DFT results

When trigonal lanthanum scandium oxide (LaScO3) (P3m1) (at 16 GPa) is calculated with PBEsol, the average volume per atom is 12 A^3/atom. As measured, LaScO3 (Pnma) at ambient pressure has a volume of 13.31 Å³/atom (diffraction). When tetragonal ordered Hf0.4Zr0.2Ti0.4N (I4/mmm) is calculated with PBE, the average DOS within approximately ±0.2 eV of the Fermi level is 0.382 states/eV per atom. We ran PBE on cubic HfO2 (Fm-3m) (at 4 GPa) and found that its average volume per atom is 11 A^3/atom. Measurements on HfO2 (Fm-3m) at ambient pressure find a volume of 11.15 Å³/atom (diffraction). When rhombohedral KGaSTe (R3m) is calculated with PET-MAD-S 1.6+D3(BJ) (machine-learned potential), the bulk modulus B_0 is 28 GPa. We ran PET-OMAD-S (machine-learned potential) on tetragonal tungsten mononitride (WN) (I4/mmm) and found that its average volume per atom is 12 A^3/atom. When WN (P-6m2) is measured, the volume is 10.23 Å³/atom (diffraction). We ran PBEsol on triclinic Al5InWO12 (P1) (+1% biaxial strain in the (001) plane) and found that its computed band gap is 2.8 eV. We ran LDA on rhombohedral SnZnS2 (R3m) (+2.4% biaxial strain in the (0001) plane) and found that its average volume per atom is 24 A^3/atom. We ran PBE on ThCr2Si2-type SrPd2Sb2 (+0.75% biaxial strain in the (001) plane) and found that its average DOS within approximately ±0.2 eV of the Fermi level is 0.396 states/eV per atom, its ΔE vs. the undeformed cell is 0.853 meV/atom and its average of the two in-plane principal stresses (tension taken as positive) is 0.668 GPa. When orthorhombic ordered W0.25Mo0.75S2 (Pmm2) is calculated with PET-OMat-S+D3(BJ) (machine-learned potential), the shear modulus (VRH average) is 36.71 GPa, the Young's modulus E in the Hill approximation is 91.29 GPa and the Hill-averaged Poisson ratio is 0.243. When rhombohedral Cs2CdS2O6 (R-3m) (at 6 GPa) is calculated with LDA, the computed direct band gap is 3.959 eV. When InBP2 (P-4m2) is calculated with PET-MAD-S 1.6 (machine-learned potential) (remark: without LO-TO splitting), the highest Γ-point phonon frequency is 660 1/cm. We ran r2SCAN on tetragonal ordered PbSe0.5Te0.5 (P4/mmm) (remark: without LO-TO splitting) and found that its highest Γ-point phonon frequency is 78 1/cm. When rhombohedral Hg2Zn5S6Te (R3m) (-2% biaxial strain in the (0001) plane) is calculated with Stillinger-Weber (force field), the average volume per atom is 22 A^3/atom. We ran PBEsol on alpha-LiH2N (I-4) (-4.5% biaxial strain in the (110) plane, other dimensions held) and found that its wavenumber of the lowest-lying optical phonon at the Brillouin zone centre (negative if imaginary) is 101.3 1/cm, its average high-frequency dielectric constant is 2.925 and its n_∞ (orientational average) is 1.710. When orthorhombic MnVO4 (Cmcm) (+3% uniaxial strain along [100], other dimensions held) is calculated with LDA, the average DOS within approximately ±0.4 eV of the Fermi level is 0.436 states/eV per atom, the spin polarization near the Fermi level is -66.68 %, the max. atomic spin moment m_s is 1.958 μB and the axial stress under uniaxial loading (tensile positive) is 7.881 GPa. When rhombohedral MnB2ZrO6 (R-3) is calculated with PBE, the conduction-band effective mass is 1.50 m_0.